## GeSi3 (space group Cmcm)
mTASK results
calculated band gap: 1.2 eV

## wolframite-type gallium tantalate (space group P2/c, No. 13), -1% uniaxial strain along [100]
DD-RSH-CAM results
calculated band gap: 6.4 eV
observed: unstrained GaTaO4 (P2/c): band gap 4.61 eV (powder, diffuse reflectance)

## Sc3InO4Cl2Br2 (space group Fmm2)
HSE06+D3(BJ) results
calculated band gap: 4.0 eV

## In2Ga2P3As (space group P-4m2)
DFT (LDA) results
calculated band gap: 0.7 eV

## ordered Cd₀.₇₅Zn₀.₂₅O (space group R3m, No. 160)
r²SCAN+D4 results
calculated band gap: 0.2 eV
observed: Cd0.75Zn0.25O (alloy, Fm-3m): optical gap 2.8 eV

## AlCdIn₃O₈Zn (space group R3m, No. 160)
DFT-HSE06 results
calculated band gap: 2.6 eV

## ordered Sr₁.₅Ca₀.₅Mg (space group P4/mmm, No. 123)
DFT-HSE06 results
calculated band gap: 0.0 eV

## Ti4ZnInN2 (space group P-6m2), -3% uniaxial strain along [1-100], other dimensions held
AM05 results
calculated band gap: 0.0 eV